DFT results

PBE gives baddeleyite-type TiO2 [P21/c] (+3% shear strain between [001] and [010]) a strain energy of 1.246 meV atom⁻¹ and a τ of 1.317 GPa. r2SCAN gives Li1 O4 Se1 V1 [Pnma, #62] a net magnetic moment μ of 0.00 Bohr magnetons per atom. MACE-MPA-0+D3(BJ) (machine-learned potential) predicts that Ga2NP [Pm] (+1% biaxial strain in the (100) plane) has a strain energy of 1.401 meV atom⁻¹ and a direction-averaged in-plane stress σ$_{ip}$ (positive for tension) of 1.460 GPa. PBE predicts that O6 Ru1 Sr2 Ti1 [I4/m, #87] (ε$_{biax}$ = +1.6% in the (001) plane) has an average volume per atom of 12.6 Å³/atom. vdW-DF2 gives Al1 Nb1 Ru6 [P4/mmm, #123] a calculated VBM–CBM gap of 0.00 eV. PBE gives Mo2 Nb1 O8 Ti1 [C2/m, #12] (remark: not the ground state) a heat of formation of -2.26 eV per atom. PBE+D3(BJ) gives rhombohedral Sb (under 1.5 GPa) an average volume per atom of 29.3 Å³/atom. Measurements on Sb (R-3m) at ambient pressure find a volume of 29.96 Å³/atom (4 K, diffraction). r2SCAN gives Mg1 O8 W2 Zn1 [P2, #3] (ε$_{biax}$ = +2% in the (001) plane) a harmonic average of the effective mass of holes over crystal directions of 2.478 mₑ.